- CdI2-type hafnium(IV) selenide: r²SCAN+rVV10 (remark: without LO-TO splitting) maximum zone-center phonon frequency (no LO-TO splitting) 222 cm⁻¹
- zinc-blende cuprous chloride (space group F-43m), under uniaxial strain of +4.5% in the [110] direction: GGA-PBE (remark: without LO-TO splitting) maximum zone-center phonon frequency (no LO-TO splitting) 135 cm⁻¹; vs measured: unstrained CuCl (F-43m): highest zone-centre phonon = 166 cm⁻¹ (4.2 K, inelastic neutron scattering)
- wurtzite GaN (space group P63mc), -1.5% uniaxial strain along [0001]: GGA-PBEsol (remark: without LO-TO splitting) maximum zone-center phonon frequency (no LO-TO splitting) 693 cm⁻¹; vs measured: unstrained GaN (P63mc): highest zone-centre phonon = 692 cm⁻¹ (300 K, inelastic x-ray scattering)
- TiCoSi (space group P-62m), +0.5% biaxial strain in the (0001) plane: GGA-PBE (remark: without LO-TO splitting) maximum zone-center phonon frequency (no LO-TO splitting) 432 cm⁻¹
- MgTiO<sub>3</sub> (magnesium metatitanate) (space group R-3), at the lattice parameters of MgSnO<sub>3</sub>: GGA-PBEsol (remark: without LO-TO splitting) maximum zone-center phonon frequency (no LO-TO splitting) 634 cm⁻¹; vs measured: unstrained MgTiO3 (R-3): highest zone-centre phonon = 714 cm⁻¹ (powder, 293 K, Raman spectroscopy)
- GeC (germanium carbide), 2D sheet, uniaxial ε = +1.6% along the shortest lattice translation: PBE+D3 (remark: without LO-TO splitting) maximum zone-center phonon frequency (no LO-TO splitting) 810 cm⁻¹
- Ge<sub>3</sub>Si<sub>5</sub> (space group Cmm2), at p = 4 GPa: CHGNet 0.3.0 (machine-learned potential) (remark: without LO-TO splitting) maximum zone-center phonon frequency (no LO-TO splitting) 451 cm⁻¹
- Pd<sub>3</sub>Li intermetallic (space group Pm-3m), at the lattice parameters of Pd<sub>3</sub>Sn: PET-OMAD-S (machine-learned potential) (remark: without LO-TO splitting) maximum zone-center phonon frequency (no LO-TO splitting) 289 cm⁻¹
- Cd<sub>2</sub>STe (space group P3m1), +4.5% (0001) biaxial strain, out-of-plane dimension fixed: MACE-MPA-0 (machine-learned potential) (remark: without LO-TO splitting) maximum zone-center phonon frequency (no LO-TO splitting) 212 cm⁻¹
- Ga<sub>7</sub>YP<sub>8</sub> (gallium yttrium phosphide) (space group P3m1): GFN1-xTB (tight binding) (remark: without LO-TO splitting) maximum zone-center phonon frequency (no LO-TO splitting) 485 cm⁻¹
- MgBeZn2S4 (space group R3m): PET-MAD-S 1.6 (machine-learned potential) (remark: without LO-TO splitting) maximum zone-center phonon frequency (no LO-TO splitting) 612 cm⁻¹
- perovskite potassium tantalum oxide, +2% (001) biaxial strain, out-of-plane dimension fixed: GGA-PBE (remark: without LO-TO splitting) maximum zone-center phonon frequency (no LO-TO splitting) 488 cm⁻¹; vs measured: unstrained KTaO3 (cubic perovskite, Pm-3m): highest zone-centre phonon = 838 cm⁻¹ (295 K, infrared reflectance)
- InAlSb2 (space group P-4m2): r²SCAN+rVV10 (remark: without LO-TO splitting) maximum zone-center phonon frequency (no LO-TO splitting) 315 cm⁻¹
- rutile-type calcium dibromide (space group P4<sub>2</sub>/mnm): PET-OMAD-S (machine-learned potential) (remark: without LO-TO splitting) maximum zone-center phonon frequency (no LO-TO splitting) 205 cm⁻¹
- BaPd<sub>2</sub>PSb (space group P4mm): MACE-MPA-0 (machine-learned potential) (remark: without LO-TO splitting) maximum zone-center phonon frequency (no LO-TO splitting) 230 cm⁻¹
- ZrSiC2 (space group R3m), +2.25% uniaxial strain along [0001], other dimensions held: r²SCAN (remark: without LO-TO splitting) maximum zone-center phonon frequency (no LO-TO splitting) 738 cm⁻¹
- AlBr3, sheet, on the lattice of IrBr3: PET-OMat-S (machine-learned potential) (remark: without LO-TO splitting) maximum zone-center phonon frequency (no LO-TO splitting) 387 cm⁻¹
- orthorhombic tridymite (silicon dioxide) (space group C222<sub>1</sub>), under uniaxial strain of -0.8% in the [100] direction: BKS (force field) (remark: without LO-TO splitting) maximum zone-center phonon frequency (no LO-TO splitting) 1263 cm⁻¹; vs measured: unstrained SiO2 (rutile (stishovite), P42/mnm): highest zone-centre phonon = 967 cm⁻¹ (Raman scattering)
- SnSi<sub>5</sub> (tin silicide) (space group Imm2): GGA-PBEsol (remark: without LO-TO splitting) maximum zone-center phonon frequency (no LO-TO splitting) 497 cm⁻¹
- TiSSe (space group P3m1): PBE+D3(BJ) (remark: without LO-TO splitting) maximum zone-center phonon frequency (no LO-TO splitting) 358 cm⁻¹
- HfSSe (space group P3m1), +2% (0001) biaxial strain, out-of-plane dimension fixed: PET-OMAD-S+D3(BJ) (machine-learned potential) (remark: without LO-TO splitting) maximum zone-center phonon frequency (no LO-TO splitting) 290 cm⁻¹
- Na2TaNbO6 (space group R-3): r²SCAN (remark: without LO-TO splitting) maximum zone-center phonon frequency (no LO-TO splitting) 937 cm⁻¹
- ScTeCl, 2D sheet, uniaxial ΔL/L<sub>0</sub> = +2.4% along the in-plane direction orthogonal to a shortest lattice vector: LDA (remark: without LO-TO splitting) maximum zone-center phonon frequency (no LO-TO splitting) 454 cm⁻¹
- Ag2GeO2 (space group C2/c): MACE-MPA-0 (machine-learned potential) (remark: without LO-TO splitting) maximum zone-center phonon frequency (no LO-TO splitting) 456 cm⁻¹
- BaSrTi<sub>2</sub>O<sub>6</sub> (BST 50/50) (space group P4mm): rigid-ion Morse (force field) (remark: doubtful; without LO-TO splitting) maximum zone-center phonon frequency (no LO-TO splitting) 697 cm⁻¹
- TiSiO<sub>4</sub> (titanium orthosilicate) (space group P-3m1): GGA-PBEsol (remark: without LO-TO splitting) maximum zone-center phonon frequency (no LO-TO splitting) 1120 cm⁻¹
- Ga<sub>4</sub>P<sub>2</sub>AsSb (space group R3m): MACE-MPA-0 (machine-learned potential) (remark: without LO-TO splitting) maximum zone-center phonon frequency (no LO-TO splitting) 350 cm⁻¹
- KNbO3 (space group Pm-3m), +3% biaxial strain in the (001) plane, other dimensions held: PET-MAD-S 1.6+D3(BJ) (machine-learned potential) (remark: without LO-TO splitting) maximum zone-center phonon frequency (no LO-TO splitting) 438 cm⁻¹; vs measured: unstrained KNbO3 (cubic, Pm-3m): highest zone-centre phonon = 826 cm⁻¹ (710 K, LO3 mode, IR reflectance)
- HfZr2GeSe8 (space group Pmm2): MACE-MPA-0 (machine-learned potential) (remark: without LO-TO splitting) maximum zone-center phonon frequency (no LO-TO splitting) 260 cm⁻¹
- LaB2 (space group P6/mmm): optB88-vdW (remark: without LO-TO splitting) maximum zone-center phonon frequency (no LO-TO splitting) 589 cm⁻¹
- Zn2HfGeO6 (space group R3): SevenNet-l3i5 (machine-learned potential) (remark: without LO-TO splitting) maximum zone-center phonon frequency (no LO-TO splitting) 709 cm⁻¹
- HfSi<sub>2</sub>O<sub>6</sub> (space group C222): GGA-PBEsol (remark: without LO-TO splitting) maximum zone-center phonon frequency (no LO-TO splitting) 1148 cm⁻¹